| Formula | Space group | Theory | Result | experimental value |
|---|---|---|---|---|
| NaNiTiF7 | No. 74 | r²SCAN | largest atom-resolved magnetic moment 1.70 μ_B; magnetisation μ0M 0.00 T; magnetic energy difference ΔE = E_other − EFM (lowest-energy other order) -12 meV per magnetic atom | - |
| TiFeAlC | No. 129 | r²SCAN | largest atom-resolved magnetic moment 1.96 μ_B; magnetisation μ0M 0.00 T; modulus of the electron spin polarization P(EF) 0.0 %; magnetic energy difference ΔE = E_other − EFM (lowest-energy other order) -39 meV per magnetic atom | - |
| LiCu2O2 | Pnma | r²SCAN | largest atom-resolved magnetic moment 0.62 μ_B; magnetisation μ0M 0.00 T | ordered moment 0.85 μB (orthorhombic, for Cu, NMR and neutron diffraction) |
| CsTc3Sb5 | P6/mmm | r²SCAN | largest atom-resolved magnetic moment 1.37 μ_B; magnetisation μ0M 0.20 T; modulus of the electron spin polarization P(EF) 8 %; magnetic energy difference ΔE = E_other − EFM (lowest-energy other order) 1 meV per magnetic atom | - |